Computed values

- LuBiO$_{4}$ (space group C2/c): DFT-HSE06 volume 13 Å³/atom
- LuSF (space group Cmcm): DFT-PBEsol volume 16 Å³/atom [experiment: LuSF (R-3m): volume 18.72 Å³/atom (diffraction)]
- Pb$_{3}$CdSTe$_{3}$ (space group R3m): PBE0 volume 31 Å³/atom
- NaAgCdSiS$_{2}$Se$_{2}$ (space group P1): DFT-PBEsol volume 24 Å³/atom
- rubidium potassium sodium bromide (RbK2NaBr4) (space group P2/m), (001)-plane biaxial strain: -1.5%: DFT-PBEsol volume 34 Å³/atom
- W$_{2}$IrPt (space group Cmmm): PET-OMat-S (machine-learned potential) volume 15 Å³/atom
- CaYSeS (space group R3m): HSE12s volume 23 Å³/atom
- Y$_{3}$Zr$_{2}$N$_{4}$ (space group P$\bar{3}$m1): PET-OMAD-S (machine-learned potential) volume 15 Å³/atom
- ilmenite zinc tin trioxide, +3.6% uniaxial strain along [0001]: rigid-ion Morse (force field) volume 11 Å³/atom
- PtNiCuAl3 (space group P3m1), +2.4% uniaxial strain along [1-100]: MACE-MPA-0 (machine-learned potential) volume 13 Å³/atom
- HgZn$_{3}$S$_{4}$ (space group Cm), at 1.5 GPa: PBEsol+D3(BJ) volume 20 Å³/atom
- Mg$_{6}$InSn (space group P4/mmm): TPSS volume 22 Å³/atom
- NiZn$_{3}$ (space group I4/mmm): DFT-HSE06 volume 13 Å³/atom
- Ba2LaFeO6 (space group Fm-3m): PBEsol+U (remark: not the ground state) volume 14 Å³/atom
- SC16 gallium(III) arsenide, +3% uniaxial strain along [001]: DFT (LDA) volume 21 Å³/atom [experiment: unstrained GaAs (F-43m): volume 22.59 Å³/atom (diffraction)]
- Mg$_{2}$HgSeTe$_{2}$ (space group P1): DFT (LDA) volume 31 Å³/atom
- Sr4GeSI2 (space group P2/m): TM volume 35 Å³/atom
- Nb$_{3}$Ru (space group Fm$\bar{3}$m), at 10 GPa: SCAN volume 16 Å³/atom
- Ti3S2Se4 (space group P3m1): r2SCAN+D3(BJ) volume 21 Å³/atom
- Zr$_{5}$MoN$_{6}$ (space group P$\bar{6}$m2): r2SCAN+SOC volume 12 Å³/atom
- LiAgGa$_{2}$Te$_{4}$ (space group I$\bar{4}$): PET-OMAD-S (machine-learned potential) volume 30 Å³/atom
- CdSrO2 (space group Pnma): SCAN+rVV10 volume 15 Å³/atom
- Sc$_{2}$SeO (space group R$\bar{3}$m): DFT-HSE06 volume 15 Å³/atom
- elemental selenium (space group R$\bar{3}$): rev-vdW-DF2 (remark: doubtful) volume 27 Å³/atom [experiment: volume 27.51 Å³/atom (diffraction)]